According to HSE06, rhombohedral Lu3TeSe2H3 [#155] has a volume of 16.6 Å³/atom.

According to rVV10, trigonal CuI [#164] has a volume of 27.2 Å³/atom. Experimentally, CuI (F-43m) has a volume of 29.08 Å³/atom (diffraction).

At the MACE-MPA-0 (machine-learned potential) level, monoclinic RbSbO2 [#15] shows a volume of 22.3 Å³/atom.

According to r2SCAN, monoclinic BiCaO2Cl [#11] has a volume of 19.8 Å³/atom.

According to PET-OMat-S (machine-learned potential), tetragonal PtPd3La4Ge4N4 [#121] has a volume of 17.8 Å³/atom.

At the PBEsol level, monoclinic Sn4In4Cd [#8] shows a volume of 25.4 Å³/atom.

At the PBEsol level, BaIrGeO6 [P312] (remark: not the ground state; doubtful) shows a volume of 14.4 Å³/atom.

At the HSE06 level, monoclinic KCs2HSe2O8 [#12] shows a volume of 19.2 Å³/atom.

According to HSE06, fluorite CaF2 has a volume of 13.7 Å³/atom. In experiments on it, the volume is 13.59 Å³/atom (diffraction).

At the B3LYP level, orthorhombic ZrAg3KSe2S2 [#35] (remark: doubtful: it relaxed to a cell whose proportions differ from the given one's by over 8%) shows a volume of 30.8 Å³/atom.

According to PBEsol, trigonal SnPd6Ca2 [#164] has a volume of 18.5 Å³/atom.

According to PET-OMat-S (machine-learned potential), tetragonal Zn2PdNi11Mo2 [#139] has a volume of 11.9 Å³/atom.

At the LDA level, Al2SbAs [Cmmm] shows a volume of 26.8 Å³/atom.

At the PET-MAD-S 1.6 (machine-learned potential) level, orthorhombic In3RhIr2TiZr2 [#38] shows a volume of 18.2 Å³/atom.

At the r²SCAN+D3(BJ) level, tetragonal InCaN [#129] shows a volume of 17.9 Å³/atom.

According to MS0, hexagonal AgAu3 [#194] has a volume of 16.8 Å³/atom.

According to r2SCAN, monoclinic Y3Ca2LiS6 [#12] has a volume of 21.5 Å³/atom.

At the r2SCAN level, BaCaAu2Sb2 [C2/m] shows a volume of 28.2 Å³/atom.

At the PBEsol level, orthorhombic AgKCsSb [#40] shows a volume of 37.1 Å³/atom.

At the MACE-MPA-0 (machine-learned potential) level, K2PbGe2Se4 [C2/m] shows a volume of 29.6 Å³/atom.

At the r²SCAN+rVV10 level, Bi2Sb4STe8 [Cm] shows a volume of 32.6 Å³/atom.

According to PBEsol, monoclinic Hg2Zn2S3Se [#6] has a volume of 22.7 Å³/atom.

According to PET-OMat-S (machine-learned potential), monoclinic Ga2In3As2PSb2 [#5] has a volume of 29.1 Å³/atom.

According to MACE-MPA-0 (machine-learned potential), tetragonal NbHf2Ge [#123] has a volume of 19.0 Å³/atom.